Simulation summary

[r²SCAN+rVV10] tetragonal AuSn5Te4 (space group I4/mmm, tetragonal): reflectance at 450 nm = 68 %, reflectance at 550 nm = 67 %, reflectance at 633 nm = 71 %, reflectance at 650 nm = 72 %
[DFT (r2SCAN)] Y4Ir3Ge (space group Pmm2): ε2^inter(0.5 eV) = 57, ε2^inter(0.75 eV) = 52, ε2^inter(1 eV) = 36, ε2^inter(1.25 eV) = 34, ε2^inter(1.5 eV) = 29, ε2^inter(2 eV) = 24
[r²SCAN+rVV10] triclinic CFN5O3S5 (space group P-1, triclinic): mean C Bader volume = 4.0 Å3, mean N Bader volume = 14.6 Å3, mean S Bader volume = 15.5 Å3, mean O Bader volume = 17.4 Å3, mean F Bader volume = 14.9 Å3
[DFT (r2SCAN)] monoclinic MoNb8V2 (space group C2/m, monoclinic): 4d-projected electron count per Nb site in the occupied bands = 4.3, normalized first moment of the occupied Nb 4d projected density of states about EF = -1.81 eV, 3d-projected electron count per V site in the occupied bands = 3.8, normalized first moment of the occupied V 3d projected density of states about EF = -1.37 eV, 4d-projected electron count per Mo site in the occupied bands = 5.3, normalized first moment of the occupied Mo 4d projected density of states about EF = -1.95 eV
[DFT (r2SCAN)] hexagonal Ag2InMg (space group P6_3/mmc, hexagonal): formation energy per atom = -0.1 eV per atom
[r²SCAN+U] orthorhombic CoO3Sr (space group C222_1, orthorhombic): magnetic moment = 0.0 μB/atom; vs observed: CoO3Sr (cubic perovskite, Pm-3m): saturation moment per atom 0.5 μB
[DFT (r2SCAN)] orthorhombic BaCe2N5Np (space group Immm, orthorhombic): unsigned on-site spin magnetic moment (Ce, w/ SOC) = 0.44 μ_B, unsigned on-site spin magnetic moment (Np, w/ SOC) = 1.04 μ_B
[DFT (r2SCAN)] tetragonal In4Rh5Ti (space group P4/mmm, tetragonal): K0 = 176 GPa
[r²SCAN+rVV10] orthorhombic MnNa2Se2 (space group Ibam, orthorhombic): hull distance = 0.0 meV/atom, E_coh per atom = 3.40 eV per atom, density ρ = 3.66 g/cc
[r²SCAN+rVV10] orthorhombic Na2Pa2Te5 (space group Cmce, orthorhombic): zz component of the Na electric-field-gradient tensor in its principal axis system = -0.47 ×10²¹ V/m², ηQ(Na) = 0.82, abs(CQ) for Na = 1.19 MHz, max. NQR freq. (Na) = 0.660 MHz
[DFT (r2SCAN)] Pt2NbGa (space group P63/mmc): unscreened free-electron (Drude) plasma energy = 2.46 eV, lowest unscreened intraband plasma energy over electric-field directions = 2.11 eV, lowest-energy plasmon = 14.41 eV, solar absorptance of an opaque sample = 50 %, T_lum (film thickness 10 nm) = 16 %, width of the hyperbolic region = 0.00 eV
[r²SCAN+rVV10] rhombohedral Ag2Cl6NaSb (space group R3, rhombohedral): formation energy per atom = -1.1 eV per atom